Simulation summary

crystal  space group  functional  c33 [GPa]  c44 [GPa]  c66 [GPa]  experimental value
TiFe  Pm3̄m, no. 221  vdW-DF3-opt2  405  75.8  75.8  C44 = 74.9 GPa (B2 (CsCl type), ultrasonic resonance and velocity)
NaCl-type barium sulfide  -  r²SCAN+rVV10  106  18.6  18.6  -
spinel manganese ferrite  Fd3̄m, no. 227  RPBE  184  67.6  67.6  -
orthorhombic lead hafnate  Pbam, no. 55  revTPSS  259  72.3  85.6  -